According to r2SCAN+D3(BJ), a neutral Te antisite on the Se site (Te_Se) in PtSeTe (space group P3̄m1) (24-atom cell) has a DOS near EF (about ±0.4 eV) of 0.330 states/eV per atom.

At the HSE06 hybrid DFT level, VBaF₆ (space group R3̄m) shows a calculated energy separation between the highest filled and lowest empty states of 3.251 eV and a largest atomic spin magnetic moment of 0.837 μB.

At the DFT-LDA level, SnInSe₃ (space group P1̄) shows a calculated band-gap energy of 0.0 eV.

At the GGA-PBEsol level, Hf substituting for Np (Hf_Np) in NaCl-type NpP (1 in 16) shows a DOS near EF (about ±0.4 eV) of 2.768 states/eV per atom, a spin polarization around the Fermi energy of 83.31 %, a total spin magnetic moment of the cell of 53.19 μB and a largest atomic spin magnetic moment of 3.137 μB.

According to GGA-PBEsol, the (101̄0) facet of GaZnIr (space group P6̄2m) (14.4 Å film) has a calculated band-gap energy of 0.0 eV.

At the r2SCAN meta-GGA level, the (100) facet of Ga₆Mg₂Ba (space group Immm) (4.3 Å film) shows an average nearest-neighbor distance ⟨dNN⟩ of 2.648 Å, a film thickness (nucleus to nucleus) of 3.338 Å and a minimum nearest-neighbour distance of 2.510 Å.

According to MS1, Mo₃HfS₄Te₂Se₂ (space group Cm) (remark: doubtful: it includes the strain energy of another functional's geometry) has an energy of mixing ΔE_mix (reference states: Hf₂S₂TeSe and Mo₂S₂TeSe, both in space group Imm2) of 31.10 meV atom⁻¹.

At the DFT-LDA level, Cu₂GeSe₃ (space group Cc) (remark: doubtful: it includes the strain energy of another functional's geometry) shows a formation enthalpy of -0.2 eV/atom. In experiments on Cu2GeSe3 (Cc), the formation enthalpy is -173.9 kJ/mol (powder, 298 K, EMF with a solid Cu+ electrolyte).

According to DFT-LDA, a neutral H self-interstitial (Hᵢ) in CoScH₃ (space group Cmcm) (40-atom cell, from the pure elements) (remark: doubtful: it includes the strain energy of another functional's geometry) has an E_form of -0.3 eV.

At the HSE06 hybrid DFT level, a neutral I interstitial in AgHg2I5 (space group P1) (32-atom cell) shows a calculated largest energy gap near the Fermi level of 1.433 eV, a total spin magnetic moment of the cell of 1 μB and a largest atomic spin magnetic moment of 0.242 μB.

At the optB88-vdW level, the (100) facet of ZrFe₂Si₂ (space group I4/mmm) (7.6 Å film) shows a calculated band-gap energy of 0.0 eV.

According to HSE06 hybrid DFT, the (100) facet of Zr₂Ge (space group I4/mmm) (7.8 Å film) has a calculated band-gap energy of 0.0 eV.

According to r2SCAN+D3(BJ), the (001) facet of ScLiSi₂O₆ (space group C2/c) (5.0 Å film) has an ionization energy of 6.4 eV.

At the PET-OMat-S+D3(BJ) (machine-learned potential) level, a free-standing 2D crystal of Zr₂HfS₃Se₃ (space group Cm) (2 layers) shows a cleavage energy Ecl of 0.4 J/m².

According to GGA-PBEsol, a neutral Sb-site vacancy (V_Sb) (site 1 of 3) in Ga₄InP₂Sb₃ (space group R3m) (30-atom cell, from the pure elements) has an E_form of 2.7 eV.

At the r2SCAN+rVV10 level, Fe substituting for Cu (Fe_Cu) (next to 7 Cu, 2 Ni and 3 Zn) in Zn₄Cu₇Ni (space group P1̄) (1 in 14) shows a DOS near EF (about ±0.4 eV) of 0.346 states/eV per atom, a spin polarization around the Fermi energy of -16.05 %, a total spin magnetic moment of the cell of 3.616 μB and a largest atomic spin magnetic moment of 3.063 μB.

According to PBEsol+DMFT, Ga substituting for vanadium (Ga_V) in VMoSe₂Te₂ (space group P6̄m2) (1 in 4) has a maximum dynamically screened moment of a d shell in the paramagnetic state of 0.990 μB and a maximum short-time (τ = 0) d-shell moment of 1.990 μB.

At the GGA-PBEsol level, Cr substituting for W (Cr_W) (site 2 of 3) in W₃V₂N₅ (space group Cm) (1 in 9) shows a DOS near EF (about ±0.4 eV) of 0.488 states/eV per atom, a spin polarization around the Fermi energy of 4.15 %, a total spin magnetic moment of the cell of 1.79 μB and a largest atomic spin magnetic moment of 1.408 μB.

At the DFT-LDA level, Ga₃Zr₁₀Sb₃ (space group P6̄2m) shows a DOS near EF (about ±0.4 eV) of 0.639 states/eV per atom.

According to r2SCAN meta-GGA, Ag substituting for Mo (Ag_Mo) in layered hexagonal MoMgN₂ (1 in 8) has a total spin magnetic moment of the cell of 2.943 μB and a largest atomic spin magnetic moment of 0.384 μB.

According to r2SCAN meta-GGA, Zn₆Pt₃Ba₂ (space group P31m) has a DOS near EF (about ±0.4 eV) of 0.371 states/eV per atom.

According to GGA-PBEsol, Pt5Ni3Ge7Si (space group Pm) has a DOS near EF (about ±0.4 eV) of 0.313 states/eV per atom.

At the HSE06 hybrid DFT level, a sheet of SnTiO3 shows a calculated largest energy gap near the Fermi level of 3.338 eV and a calculated energy separation between the highest filled and lowest empty states of 3.338 eV.

According to optB88-vdW, a neutral interstitial H atom (Hᵢ) in VMo₂WSe₈ (space group Pmm2) (24-atom cell) has a DOS near EF (about ±0.4 eV) of 0.277 states/eV per atom.

At the r2SCAN meta-GGA level, Mo substituting for Nb (Mo_Nb) in NbRb₂SeCl₅ (space group I4mm) (1 in 4) shows a total spin magnetic moment of the cell of 0.999 μB and a largest atomic spin magnetic moment of 1.068 μB.

At the BEEF-vdW level, the (101) facet of Zn₂Pd₂Zr (space group P4/mbm) (10.6 Å film) (remark: doubtful: it includes the strain energy of another functional's geometry) shows a specific surface energy of 1.4 J/m².

According to GAM, Sn₂ZnNi₄Y (space group R3̄m) has a DOS near EF (about ±0.2 eV) of 0.600 states/eV per atom.

According to r2SCAN meta-GGA, a neutral S antisite on the Te site (S_Te) in Ga₂STe₂ (space group Imm2) (35-atom cell) has an average outward relaxation of the first-neighbor shell around the defect of -0.166 Å and a maximum displacement of a host atom from its unrelaxed position of 0.215 Å.

At the r2SCAN+SOC level, a neutral Zr antisite on the In site (Zr_In) in InZr₂C (space group R3̄m) (52-atom cell, from the pure elements) shows an E_form of 1.6 eV.

According to GGA-PBEsol, BaMoFeP2 (space group I-4m2) has a total magnetic moment per atom of 0.4 Bohr magnetons per atom.

At the GGA-PBEsol level, the (100) surface of YCu2Si2 (space group I4/mmm) (3.9 Å film) shows an E_vac − EF of 4.1 eV.

At the WC level, Ga₄Co₈Nb₃Ta (space group Pm3̄m) shows a DOS near EF (about ±0.4 eV) of 0.491 states/eV per atom, a spin polarization around the Fermi energy of 10.48 %, a largest atomic spin magnetic moment of 0.971 μB, an E_MCA (positive: easy axis, negative: easy plane) of 0.000 meV atom⁻¹, a MAE density (easy axis if positive) of 0.000 MJ/m³ and an atomic orbital magnetic moment (most magnetic element) of 0.044 μB.